Computed values

* Y3Au2Ga (space group P4/mmm), +1.5% uniaxial strain along [100], other dimensions held: DFT (r2SCAN) (remark: without LO-TO splitting) highest Γ-point phonon frequency 167 1/cm
* KLuRuH6 (space group F-43m): DFT (PBEsol) (remark: without LO-TO splitting) highest Γ-point phonon frequency 1802 1/cm
* NbAg4 (space group I4/m), -3% biaxial strain in the (001) plane: hybrid DFT (HSE06) (remark: without LO-TO splitting) highest Γ-point phonon frequency 194 1/cm
* Mg2HgZn2Te5 (space group R3m), +4.5% shear strain between [0001] and [11-20]: PET-OMAD-S (machine-learned potential) (remark: without LO-TO splitting) highest Γ-point phonon frequency 276 1/cm
* Zn4SSe3 (space group I-42m): DFT (r2SCAN) (remark: without LO-TO splitting) highest Γ-point phonon frequency 295 1/cm
* AuPd2Sn2Sb (space group R-3m): PET-OMAD-S (machine-learned potential) (remark: without LO-TO splitting) highest Γ-point phonon frequency 164 1/cm
* RaSrF2 (space group R-3m): DFT (PBEsol) (remark: without LO-TO splitting) highest Γ-point phonon frequency 280 1/cm
* La2Ag3Ga (space group Cm): DFT (PBEsol) (remark: without LO-TO splitting) highest Γ-point phonon frequency 178 1/cm
* Zr2VB4 (space group Immm), +2.4% biaxial strain in the (001) plane: PET-OMAD-S (machine-learned potential) (remark: without LO-TO splitting) highest Γ-point phonon frequency 898 1/cm
* BaCaAg2Te2F2 (space group P4mm): DFT (PBEsol) (remark: without LO-TO splitting) highest Γ-point phonon frequency 252 1/cm
* MgSnO3 (space group P21/m): DFT (LDA) (remark: without LO-TO splitting) highest Γ-point phonon frequency 717 1/cm
* diantimony triselenide (space group Fdd2): DFT (PBEsol) (remark: without LO-TO splitting) highest Γ-point phonon frequency 202 1/cm; vs experiment: Sb2Se3 (orthorhombic Pbnm, Pnma): highest zone-centre phonon 213.3 cm⁻¹ (single crystal, Raman spectroscopy)
* V6Mo3MnCr2 (space group Cmmm), +2.4% uniaxial strain along [010], other dimensions held: DFT (r2SCAN) (remark: without LO-TO splitting) highest Γ-point phonon frequency 333 1/cm
* CaMgLuWO6 (space group Cm), on the lattice of CaMgScWO6: SevenNet-0 (machine-learned potential) (remark: without LO-TO splitting) highest Γ-point phonon frequency 808 1/cm
* BeZn4Se5 (space group I-4m2): DFT (PBEsol) (remark: without LO-TO splitting) highest Γ-point phonon frequency 504 1/cm
* Mg4IrCu (space group I422), at 7.5 GPa: DFT (PBEsol) (remark: without LO-TO splitting) highest Γ-point phonon frequency 341 1/cm
* ScLiSTe (space group R-3m): DFT (PBEsol) (remark: without LO-TO splitting) highest Γ-point phonon frequency 335 1/cm
* Nb3Au2 (space group I4/mmm), +2.4% biaxial strain in the (001) plane, other dimensions held: hybrid DFT (HSE06) (remark: without LO-TO splitting) highest Γ-point phonon frequency 241 1/cm
* chalcopyrite copper aluminium disulphide, +3% uniaxial strain along [001]: DFT (r2SCAN) (remark: without LO-TO splitting) highest Γ-point phonon frequency 441 1/cm; vs experiment: unstrained CuAlS2 (I-42d): highest zone-centre phonon 446 cm⁻¹ (single crystal, 300 K, Raman scattering)
* ZrTiPtS6 (space group P3m1): r2SCAN+D3(BJ) (remark: without LO-TO splitting) highest Γ-point phonon frequency 375 1/cm
* RbCuS (space group Cmcm): DFT (r2SCAN) (remark: without LO-TO splitting) highest Γ-point phonon frequency 418 1/cm
* SrHfPd2Al (space group I-4m2): MACE-MPA-0 (machine-learned potential) (remark: without LO-TO splitting) highest Γ-point phonon frequency 239 1/cm
* ScNiRhSi2 (space group I-4m2): DFT (PBEsol) (remark: without LO-TO splitting) highest Γ-point phonon frequency 512 1/cm
* WNi4 (space group I4/m), +2% uniaxial strain along [100]: CHGNet 0.3.0 (machine-learned potential) (remark: without LO-TO splitting) highest Γ-point phonon frequency 217 1/cm